{"formula": "Ti2CoIn", "sg": "F-43m", "xc": "HSEsol", "remark": "doubtful", "largest local magnetic moment (spin contribution) [μB]": 1.628}
{"formula": "Ca2PtZn intermetallic", "sg": "Amm2, orthorhombic", "xc": "DFT-PBEsol", "ΔEf [eV per atom]": -0.61}
{"formula": "NOF", "sg": "P212121, orthorhombic", "case": "at 4.5 GPa", "xc": "HSE06+D3(BJ)", "remark": "doubtful: the cells may differ in a second way, such as a distortion that only some of them made, so their differences needn't come from the stated change", "computed band gap Eg [eV]": 4.37}
{"formula": "francium calcium chloride (Fr2CaCl4)", "sg": "I4/mmm, tetragonal", "xc": "DFT-r2SCAN", "average electron effective mass [m_e]": 0.39}
{"formula": "AgYTeSe", "sg": "Cmm2, orthorhombic", "xc": "DFT-r2SCAN", "ΔEf [eV per atom]": -1.26}
{"formula": "MgAg2Al2 intermetallic", "sg": "C2/m, monoclinic", "case": "+1.2% biaxial strain in the (001) plane", "xc": "DFT-r2SCAN", "remark": "doubtful", "total energy per atom referenced to zero strain [meV/atom]": 1.928}
{"formula": "hafnium gallium aluminum nitride (Hf4GaAlN2)", "sg": "P-6m2, hexagonal", "xc": "r²SCAN+SOC", "V/N [Å³/atom]": 15.5}
{"formula": "Ga3Al2PAs4", "sg": "R3m", "case": "-2.4% uniaxial strain along [11-20]", "xc": "PBEsol0", "computed smallest valence-to-conduction band gap at the same k-point [eV]": 2.619, "total energy per atom referenced to zero strain [meV/atom]": 5.252, "uniaxial tensile stress (negative in compression) [GPa]": -3.248}
{"formula": "Hg4PbS4Se", "sg": "R3m, rhombohedral", "case": "on the lattice of CdHg4S4Se", "xc": "PBEsol+D3(BJ)", "computed smallest valence-to-conduction band gap at the same k-point [eV]": 0.451}
{"formula": "indium gallium phosphide (InGaP2)", "sg": "Cmmm, orthorhombic", "case": "at 6 GPa", "xc": "r²SCAN+D3(BJ)", "remark": "without LO-TO splitting", "highest optical phonon frequency at Γ [cm^-1]": 422, "measured": "InGaP2 (alloy, F-43m) at ambient pressure: highest zone-centre phonon = 372 cm⁻¹ (infrared transmission)"}
{"formula": "scandium indium nitride (ScInN2)", "sg": "Pmmn, orthorhombic", "xc": "OFR2", "computed smallest valence-to-conduction band gap at the same k-point [eV]": 2.090}
{"formula": "TiRhAg2 intermetallic", "sg": "I4/mmm, tetragonal", "case": "at 1.5 GPa", "xc": "DFT-r2SCAN", "remark": "without LO-TO splitting", "highest optical phonon frequency at Γ [cm^-1]": 232}
{"formula": "Ba2CaAl2As4", "sg": "C2/m", "xc": "DFT-r2SCAN", "V/N [Å³/atom]": 27.1}
{"formula": "CrVO4-type VInO4", "xc": "DD-r²SCANH", "computed smallest valence-to-conduction band gap at the same k-point [eV]": 5.885}
{"formula": "Au2TeS", "sg": "Cmc21, orthorhombic", "xc": "DFT-r2SCAN", "V/N [Å³/atom]": 25.4}
{"formula": "Ba3Bi2", "sg": "R-3", "case": "on the lattice of Sr3Bi2", "xc": "mBEEF", "computed smallest valence-to-conduction band gap at the same k-point [eV]": 0.227}
{"formula": "indium gallium aluminum phosphide (InGa2AlP4)", "sg": "P-42m, tetragonal", "xc": "r²SCAN+D3(BJ)", "remark": "doubtful: it includes the strain energy of another functional's geometry", "ΔEf [eV per atom]": -0.51}
{"formula": "RuTiAl intermetallic", "sg": "I4mm, tetragonal", "case": "+6.75% shear strain between [110] and [001]", "xc": "vdW-DF2", "net magnetic moment μ [μB per atom]": 0.00}
{"formula": "Pb3Ge2Sn", "sg": "P3m1", "xc": "HLE17", "density of states within about 0.4 eV of the Fermi energy [states/eV per atom]": 0.388}
{"formula": "Sr3Ba3SSe3Te2", "sg": "Cm, monoclinic", "xc": "vdW-DF-C09", "hole effective mass (harmonic mean over directions) [m_e]": 0.445}
{"formula": "Heusler SnFeCo2", "xc": "r²SCAN+SOC", "net magnetic moment μ [μB per atom]": 1.50, "measured": "SnFeCo2 (Fm-3m): saturation moment per atom = 1.295 μB (film, 5 K, magnetometry)"}
{"formula": "Ta3Ag intermetallic", "sg": "Pm-3n, cubic", "xc": "DFT (LDA)", "density of states within about 0.2 eV of the Fermi energy [states/eV per atom]": 1.379}
{"formula": "cesium potassium magnesium selenide (CsKMgSe2)", "sg": "I-4m2, tetragonal", "xc": "HSE12", "computed band gap Eg [eV]": 2.68}
{"formula": "Ca2Co3Au intermetallic", "sg": "R-3m, rhombohedral", "xc": "DFT-PBEsol", "net magnetic moment μ [μB per atom]": 0.60}
{"formula": "potassium magnesium silver telluride (KMgAgTe2)", "sg": "I-4m2, tetragonal", "xc": "DFT-r2SCAN", "frequency of the highest optical mode at Γ in the computed cell [cm^-1]": 253.7}
{"formula": "CaGeF6", "sg": "Fm-3m, cubic", "xc": "DFT (LDA)", "lowest Γ-point phonon frequency excluding acoustic modes (imaginary reported as negative) [cm^-1]": -46.19}
{"formula": "barium phosphide (Ba2P)", "sg": "I41/amd, tetragonal", "xc": "MACE-MPA-0 (machine-learned potential)", "V/N [Å³/atom]": 47.5}
{"formula": "lithium lutetium telluride (LiLuTe2)", "sg": "P3m1, trigonal", "xc": "DFT-PBEsol", "computed smallest valence-to-conduction band gap at the same k-point [eV]": 2.095}
{"formula": "Pb3HgSe3Te", "sg": "R3m, rhombohedral", "case": "at 6 GPa", "xc": "GFN1-xTB (tight binding)", "V/N [Å³/atom]": 23.2}
{"formula": "hafnium vanadium carbide (Hf3VC4)", "sg": "Pmmm, orthorhombic", "case": "on the lattice of Hf3TaC4", "xc": "DFT-PBEsol", "density of states within about 0.2 eV of the Fermi energy [states/eV per atom]": 0.328}
{"formula": "In4Se3S", "sg": "R3m, rhombohedral", "case": "+2% biaxial strain in the (0001) plane", "xc": "rVV10", "remark": "without LO-TO splitting", "highest optical phonon frequency at Γ [cm^-1]": 233}
{"formula": "IrWO5", "sg": "I4mm", "xc": "DFT-r2SCAN", "net magnetic moment μ [μB per atom]": 0.34}